Computed values

B3LYP run on monoclinic O2 Sc1 [C2/m, #12], P-for-O substitution (next to 4 Sc), on 1 of 16 sublattice sites finished: calculated widest band gap in the vicinity of the Fermi level = 2.247 eV, calculated E_LUMO − E_HOMO = 2.247 eV, total spin magnetic moment of the cell = 1 μ_B, maximum site-projected spin moment = 0.169 μ_B
hybrid DFT (HSE06) run on triclinic La2 O9 W2 [P-1, #2], Ge-for-W substitution (5-fold site), on 1 of 4 sublattice sites finished: calculated widest band gap in the vicinity of the Fermi level = 2.262 eV, calculated E_LUMO − E_HOMO = 2.061 eV, total spin magnetic moment of the cell = 2 μ_B, maximum site-projected spin moment = 0.630 μ_B
DFT (LDA) run on orthorhombic B1 K1 Na2 O3 [Pmmn, #59] finished: calculated widest band gap in the vicinity of the Fermi level = 2.792 eV, calculated E_LUMO − E_HOMO = 2.792 eV
hybrid DFT (HSE06) run on rhombohedral Ca1 O3 Sn1 [R-3, #148], Sc-for-Sn substitution, Sc doping level: 12.5% finished: calculated widest band gap in the vicinity of the Fermi level = 4.134 eV, calculated E_LUMO − E_HOMO = 0.536 eV, total spin magnetic moment of the cell = 1 μ_B, maximum site-projected spin moment = 0.279 μ_B; vs experiment: undoped Ca1 O3 Sn1 (R-3): band gap = 4.4 eV (powder, optical absorption)
DFT (LDA) run on triclinic Nb1 O8 Ta1 Y2 [P1, #1], F-for-O substitution (site 3 of 8), on 1 of 24 sublattice sites finished: calculated widest band gap in the vicinity of the Fermi level = 3.274 eV, calculated E_LUMO − E_HOMO = 0.000 eV
DFT (r2SCAN) run on InAl4PAs4 [Imm2], neutral H interstitial, 50-atom cell finished: calculated widest band gap in the vicinity of the Fermi level = 1.597 eV, calculated E_LUMO − E_HOMO = 0.000 eV
PBEsol+U run on orthorhombic O5 Ti1 W1 [Pmm2, #25], Nb-for-W substitution, Nb doping level: 25% finished: calculated widest band gap in the vicinity of the Fermi level = 0.642 eV, calculated E_LUMO − E_HOMO = 0.000 eV
DFT-PBEsol run on tetragonal Br1 Cl1 Cs2 F2 [I4mm, #107], neutral Cl vacancy defect, supercell of 30 atoms finished: calculated widest band gap in the vicinity of the Fermi level = 1.964 eV, calculated E_LUMO − E_HOMO = 0.957 eV
hybrid DFT (HSE06) run on monoclinic Al4 In1 P5 [Cm, #8], Se-for-P substitution (site 2 of 5), Se doping level: 10% finished: calculated widest band gap in the vicinity of the Fermi level = 2.134 eV, calculated E_LUMO − E_HOMO = 0.000 eV
BEEF-vdW run on Mg3Se2Te [Cc], As substituting for Te, 1 in 8 finished: calculated widest band gap in the vicinity of the Fermi level = 1.765 eV, calculated E_LUMO − E_HOMO = 0.444 eV
DD-RSH-CAM run on thortveitite-type Sc2Ge2O7, vanadium-for-Ge substitution, on 1 of 6 sublattice sites finished: calculated widest band gap in the vicinity of the Fermi level = 6.263 eV, calculated E_LUMO − E_HOMO = 6.263 eV, total spin magnetic moment of the cell = 1 μ_B, maximum site-projected spin moment = 0.832 μ_B
HISS+SOC run on triclinic Au1 Br6 K1 [P-1, #2], Cs-for-K substitution, on 1 of 4 sublattice sites (remark: doubtful: it relaxed to a cell whose proportions differ from the given one's by over 8%) finished: calculated widest band gap in the vicinity of the Fermi level = 3.004 eV, calculated E_LUMO − E_HOMO = 3.004 eV
hybrid DFT (HSE06) run on tetragonal As5 B1 Ga2 In2 [I-4m2, #119], C-for-B substitution, on 1 of 5 sublattice sites finished: calculated widest band gap in the vicinity of the Fermi level = 0.313 eV, calculated E_LUMO − E_HOMO = 0.000 eV
hybrid DFT (HSE06) run on monoclinic Cd2 Mg2 Se1 Te3 [C2, #5], neutral Mg vacancy defect (next to 1 Se and 3 Te), supercell of 32 atoms (remark: doubtful: a hybrid seldom loses a moment, so this one has probably kept a false state from its start) finished: calculated widest band gap in the vicinity of the Fermi level = 1.812 eV, calculated E_LUMO − E_HOMO = 0.000 eV, total spin magnetic moment of the cell = 0.000 μ_B, maximum site-projected spin moment = 0.065 μ_B
r2SCAN+D3(BJ)-ATM run on monoclinic Al1 As8 Ga3 In4 [Pm, #6], neutral In vacancy defect (site 3 of 4), supercell of 32 atoms finished: calculated widest band gap in the vicinity of the Fermi level = 0.351 eV, calculated E_LUMO − E_HOMO = 0.000 eV
hybrid DFT (HSE06) run on tetragonal At2 Cl2 Cs2 Sn1 [I4/mmm, #139] finished: calculated widest band gap in the vicinity of the Fermi level = 2.135 eV, calculated E_LUMO − E_HOMO = 2.135 eV